DFT results

At the PBEsol level, O$_8$SiSn$_2$Zr (Cmm2) shows a harmonic mean of the directional hole effective masses of 1.670 m_e, a G$_{VRH}$ of 106.1 GPa, a polycrystalline Young's modulus (Hill) of 273.5 GPa, a VRH Poisson's ratio of 0.289 and a longitudinal sound velocity v$_l$ (polycrystalline) of 7.716 km/s.
At the PBEsol level, chalcopyrite AgGaS$_2$ (I$\bar{4}$2d) ((110) plane strained biaxially by -3%) (remark: without LO-TO splitting) shows a highest Γ-point phonon frequency of 372 cm^-1. When unstrained AgGaS2 (I-42d) is measured, the highest zone-centre phonon is 368.3 cm⁻¹ (E(TO) mode).
According to rigid-ion Morse (force field), calcium titanate-type Al$_2$MgO$_4$ (under uniaxial strain of -0.5% in the [001] direction) has an E$_{strained}$ − E$_{unstrained}$ of 0.213 meV atom⁻¹ and a uniaxial tensile stress (negative in compression) of -1.593 GPa.
According to PBEsol, Hf2TiV6Mn3 (Immm) has a formation enthalpy of -0.1 eV/atom.
According to PBEsol+DMFT, F$_6$GePd (R$\bar{3}$m) has a largest persistent d-electron local moment in the paramagnet of 0.052 Bohr magnetons and a max. d-shell μ$_{inst}$ of 1.023 Bohr magnetons.
At the SOGGA level, ZrSc7Sb4 (I-42m) shows a formation enthalpy of -0.8 eV/atom.
At the TM level, RhAg5 (P4/mmm) shows a mean density of states in a window of roughly ±0.2 eV centred on E$_F$ of 0.630 states/eV per atom, a spin polarization near the Fermi level of -36.78 % and a maximum atom-resolved spin moment of 0.655 Bohr magnetons.
At the r²SCAN level, F$_6$NaRb$_2$Zn (Fm$\bar{3}$m) shows a lowest ω$_{opt}$(Γ) (< 0 if imaginary) of 93.46 cm^-1.
At the PBEsol level, BeMn$_4$Se$_2$Te$_3$ (Cm) (cell parameters taken from BeCd$_4$Se$_2$Te$_3$) shows a lowest ω$_{opt}$(Γ) (< 0 if imaginary) of 40.72 cm^-1.
At the PET-MAD-S 1.6 (machine-learned potential) level, Hg$_3$Mg$_2$Se$_3$SnTe$_3$ (Cm) shows a V/N of 32 Å³ per atom.
At the r²SCAN level, MoN$_4$W (Pmm2) shows an average ε$_∞$ of 14.00 and a long-wavelength index of refraction (isotropic average) of 3.742.
At the rev-vdW-DF2 level, SrPtSi3 (I4mm) (at 5 GPa) shows a V/N of 18 Å³ per atom.
According to MACE-MPA-0 (machine-learned potential), Cd$_2$HgSSe$_3$Zn (Pmm2) has a V/N of 28 Å³ per atom.
At the HSE06 level, AlGaGe$_2$Ta$_8$ (P422) ((001) plane strained biaxially by -1.2%) shows a mean density of states in a window of roughly ±0.4 eV centred on E$_F$ of 0.424 states/eV per atom, an E$_{strained}$ − E$_{unstrained}$ of 6.685 meV atom⁻¹ and an average in-plane stress (tensile positive) of -4.952 GPa.
According to PET-OMat-S+D3(BJ) (machine-learned potential), Cs4BeSb2 (R-3m) has a G$_{VRH}$ of 5.16 GPa, a polycrystalline Young's modulus (Hill) of 13.44 GPa, an elastic stiffness coefficient c$_{11}$ of 19.14 GPa, an elastic stiffness coefficient c$_{12}$ of 8.84 GPa, an elastic stiffness coefficient c$_{13}$ of 4.78 GPa and an elastic stiffness coefficient c$_{33}$ of 27.68 GPa.
According to r²SCAN+SOC, AgGa$_2$PtTi$_2$ (P$\bar{6}$m2) has a formation enthalpy of -0.5 eV/atom.
At the LDA level, epsilon-OTi shows a mean density of states in a window of roughly ±0.2 eV centred on E$_F$ of 0.152 states/eV per atom.
At the PBEsol level, CuNb$_2$Ti$_3$ (P4/mmm) shows an out-of-plane (c-axis) ρλ product of 17.14 10⁻¹⁶ Ω m².
At the r²SCAN level, MoNiTi (I4mm) shows a (ρλ)_ab of 10.25 10⁻¹⁶ Ω m² and an out-of-plane (c-axis) ρλ product of 16.53 10⁻¹⁶ Ω m².
At the PET-OMAD-S (machine-learned potential) level, Ta2Te (P4/nmm) (remark: doubtful: it includes the strain energy of another functional's geometry) shows a formation enthalpy of -0.2 eV/atom.
At the PBEsol level, YTaO4 (I41/amd) shows a formation enthalpy of -3.2 eV/atom. As measured, YTaO4 (M' monoclinic, P2/c) has a formation enthalpy of -2067 kJ/mol (powder, 298 K, oxide melt solution calorimetry with literature oxide enthalpies).
According to LDA, F$_4$MoN$_2$ (P$\bar{1}$) (remark: doubtful: it includes the strain energy of another functional's geometry) has a formation enthalpy of -1.7 eV/atom.
At the HSE06 level, Bi$_2$HfMgO$_6$ (R3) ([11$\bar{2}$0]–[0001] shear strain: +1.5%) shows a lowest ω$_{opt}$(Γ) (< 0 if imaginary) of 70.45 cm^-1.
According to PBEsol, N$_2$Ti$_3$Zr (Amm2) has a formation enthalpy of -1.4 eV/atom.
At the SOGGA level, MgZn2S2Se (I-4m2) shows a CBM effective mass of 0.17 m_e.
According to r²SCAN, Pb3CdSnS5 (R3m) (remark: doubtful) has a CBM effective mass of 0.28 m_e.
At the rev-vdW-DF2 level, 1T-NbTe$_2$ (under uniaxial strain of -0.5% in the [1$\bar{1}$00] direction) (remark: without LO-TO splitting) shows a highest Γ-point phonon frequency of 252 cm^-1. When unstrained NbTe2 (monoclinic distorted 1T, C2/m) is measured, the highest zone-centre phonon is 254.1 cm⁻¹ (Raman spectroscopy).
According to evGW0@PBEsol, In2Ga4PAs5 (Pmm2) (-3.6% uniaxial strain along [001]) has a calculated band gap of 0.9 eV.
According to HSE06, Hf$_5$O$_3$Zr (P31m) has a mean density of states in a window of roughly ±0.2 eV centred on E$_F$ of 0.197 states/eV per atom, a G$_{VRH}$ of 115.6 GPa, a polycrystalline Young's modulus (Hill) of 287.2 GPa, an elastic stiffness coefficient c$_{11}$ of 341.6 GPa, an elastic stiffness coefficient c$_{12}$ of 107.8 GPa and an elastic stiffness coefficient c$_{13}$ of 111.8 GPa.
At the r²SCAN level, MoAl2 (Cmcm) shows a length of lattice vector a of 3.689 Å, a cell length b of 13.29 Å, a length of lattice vector c of 3.676 Å, a density of 5.526 g cm⁻³ and a nearest-neighbor distance averaged over all atoms of 2.619 Å.
According to HSE06, MgCN2 (P63/mmc) (remark: doubtful: it includes the strain energy of another functional's geometry) has a formation enthalpy of -0.6 eV/atom. In the lab, MgCN2 (R-3m) shows a formation enthalpy of -0.654 eV/atom (298 K).
At the PBEsol level, MgCd2Zn3S6 (P3m1) shows a harmonic mean of the directional hole effective masses of 0.524 m_e, a G$_{VRH}$ of 23.38 GPa, a polycrystalline Young's modulus (Hill) of 62.85 GPa, an elastic stiffness coefficient c$_{11}$ of 103.3 GPa and an elastic stiffness coefficient c$_{12}$ of 49.01 GPa.